CsSnICl2 (P4/mbm) by HSE06 hybrid DFT => net spin moment 0.00 Bohr magnetons per atom
AuBr4Rb (P2_1/c, No. 14) by HSE06+D3 => average volume per atom 32.1 Å^3/atom; vs experimental value: volume = 33.87 Å³/atom (diffraction)
NaCrCl3 (Pnma) by r2SCAN+rVV10 => calculated min. direct gap 0.31 eV
Ag2SiTe3 (Imm2, No. 44) by r2SCAN+rVV10 => net spin moment 0.00 Bohr magnetons per atom
As2Cs2Fe2O9 (P-3m1, No. 164) by r2SCAN+U => maximum local moment m_max 3.73 μ_B, magnetization 0.00 T, energy advantage of parallel spin alignment over the best alternative arrangement -139 meV per magnetic atom
NaScSe2 (Fd-3m, No. 227) by r2SCAN meta-GGA => calculated band gap 1.55 eV
Mn3O4Rb2 (C2/c, No. 15) by r2SCAN meta-GGA => maximum local moment m_max 3.84 μ_B, magnetization 0.00 T, energy advantage of parallel spin alignment over the best alternative arrangement -201 meV per magnetic atom
BaCa2P2 (P-3m1) by r2SCAN+rVV10 => net spin moment 0.00 Bohr magnetons per atom
BaHgPb (P6_3mc, No. 186) by r2SCAN meta-GGA => calculated band gap 0.00 eV
K3InBr3Cl (Pm-3m) by r2SCAN meta-GGA => r2SCAN high-frequency relative permittivity 3.35
Ag2Au7Na3 (R-3m, No. 166) by r2SCAN meta-GGA => enthalpy of formation -0.28 eV per atom
Fe2H2Ti3 (I4/mmm, No. 139) by r2SCAN meta-GGA => average volume per atom 10.3 Å^3/atom
As4Pt3Th3 (I-43d, No. 220) by HSE06 hybrid DFT => calculated band gap 1.23 eV
Br3Y (R-3, No. 148) by HSE06 hybrid DFT => calculated min. direct gap 5.30 eV
kieserite (MgSO4·H2O) by DD-r2SCANH => E_g^dir − E_g (DD-r2SCANH) 0.00 eV
AuMo2S4Cl (Pmm2) by r2SCAN+rVV10 => enthalpy of formation -0.79 eV per atom
FrAgAt2 (I-4m2) by r2SCAN+rVV10 => enthalpy of formation -0.83 eV per atom
LaPtAu (Pnma) by r2SCAN meta-GGA => average volume per atom 22.6 Å^3/atom
LiRhSbZn (F-43m, No. 216) by r2SCAN meta-GGA => average volume per atom 15.4 Å^3/atom
BeH4O4Pb (P2_1, No. 4), compare: mixture by RPBE against the same mixture => E_RPBE(compound) − E_RPBE(competing-phase mixture) 26 meV/atom
Br4H2S (C2, No. 5) by HSE06 hybrid DFT => calculated min. direct gap 3.10 eV
CrCsMnSe2 (P4_2/mmc, No. 131) by r2SCAN meta-GGA => ρ 4.98 g/cm^3, energy relative to competing phases 23 meV/atom, cohesive energy per atom 3.51 eV per atom
B2NiW2 (Immm, No. 71) by r2SCAN meta-GGA => shear modulus μ 209.6 GPa, Young's modulus E 524 GPa
BF3 (P4_12_12, No. 92) by CCSD(T) on pairs of molecules (with Hartree-Fock, MP2 and D4 for the rest) => lattice energy from coupled cluster with singles, doubles and perturbative triples 25.9 kJ mol⁻¹